D03 Fe3Si, -4.5% uniaxial strain along [111]
functional: HSE06
remark: doubtful
strain energy: -39.63 meV atom⁻¹
tension-positive uniaxial stress: -9.024 GPa

NaZn4As3 (#166)
functional: r2SCAN
volume per atom: 20.2 Å³/atom
measured: volume = 20.61 Å³/atom (200 K, diffraction)

In4GaScN6 (Pmm2)
functional: v2-sregTM
calculated minimum direct energy gap: 0.567 eV

BaMnOsO6 (#149), -4.5% biaxial strain in the (0001) plane
functional: HSE06
remark: doubtful
net magnetization: 0.11 μB per atom

GeH3Cl (#36), +2% biaxial strain in the (001) plane, other dimensions held
functional: HSE06+D3
average nearest-neighbor distance: 1.652 Å
shortest H nearest-neighbour distance: 1.516 Å
first-shell H bond distance (max.): 1.516 Å

C20H8N2S4 (#4)
functional: HSE12
calculated minimum direct energy gap: 2.620 eV
harmonic mean of the directional hole effective masses: 3.418 mₑ

Hf2NbSnS8 (#10)
functional: r2SCAN
mean density of states in a window of roughly ±0.4 eV centred on EF: 0.264 states/eV per atom

CoAgRu6 (#10), on the lattice of CoAgCu6
functional: r2SCAN
net magnetization: 0.21 μB per atom